We ran LDA on inverse perovskite BaLiF$_{3}$ and found that its static dielectric constant is 12.0. When BaLiF3 (Pm-3m) is measured, the static permittivity is 11.71 (cubic).
When Pb2HfTiO6 (P4mm) is calculated with PBE, the static dielectric constant is 106.9.
We ran LDA on tetragonal ZrO$_{2}$ and found that its static dielectric constant is 39.0. Experimentally, it has a static permittivity of 26 (tetragonal, ceramic, 298 K, at 100 kHz).
We ran PBEsol on YLuO3 (P3m1) (+2.4% uniaxial strain along [0001], other dimensions held) and found that its static dielectric constant is 21.1.
We ran PBEsol on AlGaP$_{2}$ (P$\bar{4}$m2) (uniaxial strain ε = +1.5% along [100]) and found that its static dielectric constant is 11.7.
When fluorite ThO$_{2}$ is calculated with PBEsol, the static dielectric constant is 20.1. In experiments on it, the static permittivity is 18.9 (298 K, at 300 kHz).
When Al$_{2}$InN$_{3}$ (P3m1) is calculated with PBEsol (remark: doubtful), the static dielectric constant is 10.1.
We ran PBEsol on antifluorite Na2Se (Fm-3m) (+2% biaxial strain in the (110) plane) and found that its static dielectric constant is 7.5.
We ran PBE on wurtzite AlSb (P6$_{3}$mc) (-0.5% (11$\bar{2}$0) biaxial strain) (remark: doubtful) and found that its static dielectric constant is 13.0. As measured, unstrained AlSb (zincblende, F-43m) has a static permittivity of 11.
When alpha-MoNa$_{2}$O$_{4}$ is calculated with r2SCAN, the static dielectric constant is 5.9. In experiments on it, the static permittivity is 4.1 (α, ceramic, at 13.394 GHz, sintered at 660 °C).
When h-MgO (uniaxial strain ε = +1.5% along [0001]) is calculated with PBE, the static dielectric constant is 8.3. When unstrained MgO (cubic, Fm-3m) is measured, the static permittivity is 9.65 (298 K).
When Li$_{4}$NH (I4$_{1}$/a) (-1% (100) biaxial strain) is calculated with PBEsol, the static dielectric constant is 11.3.
We ran r2SCAN on SnSiO$_{4}$ (Cmmm) (sheared by +4.5% between the [001] and [010] axes) and found that its static dielectric constant is 12.9.
When Ga$_{4}$ZnCdO$_{8}$ (F$\bar{4}$3m) is calculated with PBEsol, the static dielectric constant is 11.6.
When PbSb2O6-type SrSb$_{2}$O$_{6}$ (P$\bar{3}$1m) (-2.4% (0001) biaxial strain) is calculated with PBE, the static dielectric constant is 9.1.
When SnHfS$_{4}$ (P$\bar{3}$m1) (+2.4% (0001) biaxial strain) is calculated with PBE+D3(BJ), the static dielectric constant is 23.5.
We ran PBE on body-centered tetragonal ZnO (+2% [001] uniaxial strain, lateral dimensions fixed) (remark: doubtful) and found that its static dielectric constant is 10.8. In the lab, unstrained ZnO (wurtzite, P63mc) shows a static permittivity of 9.
We ran PBE on ScInN2 (P4/mmm) (remark: doubtful) and found that its static dielectric constant is 73.5.
When rock-salt MgS (at 10 GPa) is calculated with r2SCAN+D3(BJ)-ATM, the static dielectric constant is 10.5. When MgS (rock salt, Fm-3m) at ambient pressure is measured, the static permittivity is 11.
We ran PBE on hexagonal Lu$_{2}$O$_{3}$ (remark: doubtful) and found that its static dielectric constant is 20.9. In the lab, Lu2O3 (Ia-3) shows a static permittivity of 12.9 (293 K, at 0.5 to 1.5 MHz).
When Al$_{2}$GaP$_{3}$ (P3m1) is calculated with LDA, the static dielectric constant is 11.2.
When WZ AlAs (+1.5% (0001) biaxial strain) is calculated with PBEsol, the static dielectric constant is 11.8. In the lab, unstrained AlAs (zincblende, F-43m) shows a static permittivity of 10.1 (300 K).
When Sc$_{4}$GaN$_{5}$ (I4/m) is calculated with PBEsol, the static dielectric constant is 65.9.
When α-CaF$_{2}$ (-1% (111) biaxial strain) is calculated with LDA, the static dielectric constant is 7.1. As measured, unstrained CaF2 (fluorite, Fm-3m) has a static permittivity of 6.81 (at 1 MHz).
When Al$_{4}$GaP$_{4}$As (R3m) (at 8 GPa) is calculated with PBEsol, the static dielectric constant is 10.6.
When Zn$_{2}$MgO$_{3}$ (P3m1) is calculated with LDA, the static dielectric constant is 7.8.
When Al$_{2}$MgO$_{4}$ spinel is calculated with PBEsol, the static dielectric constant is 8.2. Experiment gives it a static permittivity of 7.9 (polycrystal, 96.6% dense, 295 K, Hakki-Coleman microwave resonator).
We ran PBE on Li2ZrTeO6 (R3) and found that its static dielectric constant is 22.7.
We ran PBE on rhombohedral KAsF6 (R-3) (+1.5% uniaxial strain along [11-20]) and found that its static dielectric constant is 7.2.
When Sn$_{2}$HfSiO$_{8}$ (Cmmm) (+3% (001) biaxial strain) is calculated with PBEsol, the static dielectric constant is 20.6.
We ran r2SCAN on vacancy-ordered double perovskite SnCs$_{2}$Cl$_{6}$ and found that its static dielectric constant is 5.3.
We ran PBE on ZrSiC2 (P3m1) (+3% uniaxial strain along [1-100]) (remark: doubtful) and found that its static dielectric constant is 22.2.